crystal & space group & system & functional & computed smallest valence-to-conduction band gap at the same k-point [eV] & measured \\
\hline
ordered In0.5Al0.5P & P3m1 & - & GW (G₀W₀@PBEsol) & 2.315 & In0.5Al0.5P (zincblende random alloy, F-43m): smallest direct gap = 2.6 eV (film, low-temperature optical absorption) \\
ordered Mg0.25Zn0.75S & I-42m & - & DFT-PBEsol & 2.347 & Mg0.25Zn0.75S (alloy, P63mc): band gap = 3.95 eV (film, 300 K, optical transmission) \\
Al2GaN3 & P3m1 & -3% biaxial strain parallel to (0001), zero out-of-plane strain & DFT-PBEsol & 3.202 & Al2GaN3 (alloy, P63mc): band gap = 4.87 eV (film, optical transmittance and reflectance) \\
zinc-blende ZnTe & - & at 1 GPa & PBE+U & 1.432 & ZnTe (F-43m) at ambient pressure: band gap = 2.26 eV (298 K) \\
CaC2-type SrC2 & - & - & HSE06@PBE & 3.766 & - \\
zinc-blende AlSb & - & at 2 GPa & GW (G₀W₀@PBE) & 2.641 & AlSb (zincblende, F-43m) at ambient pressure: smallest direct gap = 2.22 eV \\
ZnKSb & P-6m2 & +4.5% biaxial strain parallel to (0001), zero out-of-plane strain & PBE0 & 1.579 & - \\
zinc-blende BeSe & - & +1.2% [110] uniaxial strain & B3LYP & 5.971 & unstrained BeSe (zincblende, F-43m): smallest direct gap = 5.5 eV (direct gap at zone centre) \\
rock-salt PbTe & Fm-3m & - & DFT-PBEsol & 0.650 & smallest direct gap = 0.32 eV (rocksalt, 300 K, direct) \\
antifluorite Rb2Te & Fm-3m & -3% uniaxial strain along [001], other dimensions held & hybrid DFT (HSE06) & 2.857 & - \\
zinc-blende ZnS & - & +1.5% [001] uniaxial strain & HSE06@PBE & 3.353 & unstrained ZnS (cubic, F-43m): band gap = 3.68 eV (298 K) \\
rock-salt ScN & - & - & DFT (r2SCAN) & 1.278 & smallest direct gap = 2.1 eV (rock-salt) \\